With PET-OMat-S+D3(BJ) (machine-learned potential), we obtain for h-ScN in P63/mmc (started as P63/mmc) an arithmetic mean of the Voigt and Reuss shear moduli of 74.82 GPa, a Young's modulus (Voigt–Reuss–Hill average) of 194.9 GPa, an elastic stiffness constant C11 of 229.2 GPa, an elastic stiffness constant C12 of 164.1 GPa, an elastic stiffness constant C13 of 83.95 GPa and an elastic stiffness constant C33 of 363.7 GPa.
With SevenNet-l3i5 (machine-learned potential), we obtain for Gd2SeO in R-3m an arithmetic mean of the Voigt and Reuss shear moduli of 44.76 GPa, a Young's modulus (Voigt–Reuss–Hill average) of 118.1 GPa, a ν (Hill average) of 0.319, a longitudinal wave speed c_L in a polycrystal of 4.396 km s⁻¹, a speed of sound (shear waves, polycrystal) of 2.265 km s⁻¹ and a Debye temperature from elastic constants of 280.6 K.
Calculations on monoclinic Hf5ZrN6 in P2/m, #10 with PET-OMat-S (machine-learned potential) yield an arithmetic mean of the Voigt and Reuss shear moduli of 134.7 GPa, a Young's modulus (Voigt–Reuss–Hill average) of 342.7 GPa, a ν (Hill average) of 0.272, a longitudinal wave speed c_L in a polycrystal of 5.844 km s⁻¹, a speed of sound (shear waves, polycrystal) of 3.271 km s⁻¹ and a Debye temperature from elastic constants of 477.0 K.
Calculations on CdHgTe2 in P3m1 with PET-MAD-S 1.6 (machine-learned potential) yield an arithmetic mean of the Voigt and Reuss shear moduli of 13.82 GPa, a Young's modulus (Voigt–Reuss–Hill average) of 37.08 GPa, an elastic stiffness constant C11 of 58.86 GPa, an elastic stiffness constant C12 of 32.15 GPa, an elastic stiffness constant C13 of 24.55 GPa and an elastic stiffness constant C33 of 69.61 GPa.
Calculations on monoclinic Nb2PtNiSi2 in P2_1/m, #11 with MACE-MPA-0 (machine-learned potential) yield an arithmetic mean of the Voigt and Reuss shear moduli of 101.4 GPa and a Young's modulus (Voigt–Reuss–Hill average) of 266.5 GPa.
With DFT-PBEsol, we obtain for cubic LaPtBi (lanthanum platinum bismuthide) in F-43m, #216 (on the lattice of DyPtBi) an arithmetic mean of the Voigt and Reuss shear moduli of 46.26 GPa, a Young's modulus (Voigt–Reuss–Hill average) of 124.3 GPa, an elastic stiffness constant C11 of 216.1 GPa, an elastic stiffness constant C12 of 91.19 GPa, an elastic stiffness constant C44 of 37.79 GPa and a ν (Hill average) of 0.344.
With CHGNet 0.3.0 (machine-learned potential), we obtain for willemite-II silicon nitride an arithmetic mean of the Voigt and Reuss shear moduli of 123.2 GPa, a Young's modulus (Voigt–Reuss–Hill average) of 312.1 GPa, an E − E(P63/m) of 79.00 meV/atom, a ν (Hill average) of 0.267, an empirical Vickers hardness estimate of 18.60 GPa and a longitudinal wave speed c_L in a polycrystal of 10.65 km s⁻¹. As measured, Si3N4 (P63/m) has a Young's modulus of 320 GPa (ceramic, hot-pressed, 0% open porosity) and a Vickers hardness of 20 GPa (load 5 N). As measured, Si3N4 (phase not stated) has a shear modulus of 123 GPa (isotropic average), a Poisson's ratio of 0.24 (ceramic, hot-pressed) and a longitudinal speed of sound of 11 km/s (approximate).
Calculations on Zr2Ni2GeSi3 in Pm with SevenNet-l3i5 (machine-learned potential) (remark: doubtful: it relaxed to a cell whose proportions differ from the given one's by over 8%) yield an arithmetic mean of the Voigt and Reuss shear moduli of 38.70 GPa and a Young's modulus (Voigt–Reuss–Hill average) of 105.4 GPa.
Calculations on zinc-blende GaP in F-43m with DFT (LDA) yield an arithmetic mean of the Voigt and Reuss shear moduli of 55.82 GPa, a Young's modulus (Voigt–Reuss–Hill average) of 138.7 GPa, an elastic stiffness constant C11 of 141.9 GPa, an elastic stiffness constant C12 of 63.63 GPa and an elastic stiffness constant C44 of 70.82 GPa. In the lab, GaP (F-43m) shows a shear modulus of 56.5 GPa, a Young's modulus of 140 GPa, a C11 of 141.2 GPa (zincblende, single crystal, 300 K, n-type, 1-8e16 cm-3), a C12 of 63 GPa (zincblende) and a C44 of 70.33 GPa (single crystal, 300 K).
Calculations on trigonal In2Ga3AlN6 in P3m1, #156 with GFN1-xTB (tight binding) yield an arithmetic mean of the Voigt and Reuss shear moduli of 39.92 GPa, a Young's modulus (Voigt–Reuss–Hill average) of 104.5 GPa, an elastic stiffness constant C11 of 146.4 GPa, an elastic stiffness constant C12 of 61.45 GPa, an elastic stiffness constant C13 of 56.77 GPa and an elastic stiffness constant C33 of 179.1 GPa.
With EAM (force field), we obtain for B2 nickel monoaluminide in Pm-3m, #221 an arithmetic mean of the Voigt and Reuss shear moduli of 67.58 GPa, a Young's modulus (Voigt–Reuss–Hill average) of 177.9 GPa, an elastic stiffness constant C11 of 198.3 GPa, an elastic stiffness constant C12 of 143.1 GPa, an elastic stiffness constant C44 of 121.1 GPa and a ν (Hill average) of 0.316. Experimentally, it has a shear modulus of 71.5 GPa (B2, 298 K), a Young's modulus of 206 GPa (B2), a C11 of 211.5 GPa (B2), a C12 of 143 GPa (B2, single crystal, 298 K), a C44 of 112.1 GPa (B2) and a Poisson's ratio of 0.31 (CsCl type (B2)).
With MACE-MPA-0 (machine-learned potential), we obtain for trigonal In2GaAs3 in P3m1, #156 an arithmetic mean of the Voigt and Reuss shear moduli of 22.09 GPa, a Young's modulus (Voigt–Reuss–Hill average) of 58.14 GPa, an elastic stiffness constant C11 of 87.86 GPa, an elastic stiffness constant C12 of 37.03 GPa, an elastic stiffness constant C13 of 31.23 GPa and an elastic stiffness constant C33 of 100.1 GPa.
Calculations on tetragonal Lu2Si3N4O3 in P-42_1m, #113 with MACE-MPA-0 (machine-learned potential) yield an arithmetic mean of the Voigt and Reuss shear moduli of 85.02 GPa, a Young's modulus (Voigt–Reuss–Hill average) of 215.4 GPa, an elastic stiffness constant C11 of 279.1 GPa, an elastic stiffness constant C12 of 115.3 GPa, an elastic stiffness constant C13 of 70.16 GPa and an elastic stiffness constant C33 of 317.4 GPa.
With DFT (LDA), we obtain for InGaAsBi in R3m an arithmetic mean of the Voigt and Reuss shear moduli of 23.93 GPa, a Young's modulus (Voigt–Reuss–Hill average) of 62.19 GPa, an elastic stiffness constant C11 of 88.11 GPa, an elastic stiffness constant C12 of 36.91 GPa, an elastic stiffness constant C13 of 30.16 GPa and an elastic stiffness constant C33 of 94.35 GPa.
With GFN1-xTB (tight binding), we obtain for NiSi2 in Fm-3m an arithmetic mean of the Voigt and Reuss shear moduli of 6.76 GPa, a Young's modulus (Voigt–Reuss–Hill average) of 19.83 GPa, an elastic stiffness constant C11 of 98.09 GPa, an elastic stiffness constant C12 of 97.03 GPa and an elastic stiffness constant C44 of 20.07 GPa.
With SevenNet-l3i5 (machine-learned potential), we obtain for rhombohedral ScGaO3 in R32, #155 an arithmetic mean of the Voigt and Reuss shear moduli of 74.47 GPa, a Young's modulus (Voigt–Reuss–Hill average) of 196.5 GPa, an elastic stiffness constant C11 of 310.1 GPa, an elastic stiffness constant C12 of 148.3 GPa, an elastic stiffness constant C13 of 116.6 GPa and an elastic stiffness constant C33 of 262.0 GPa.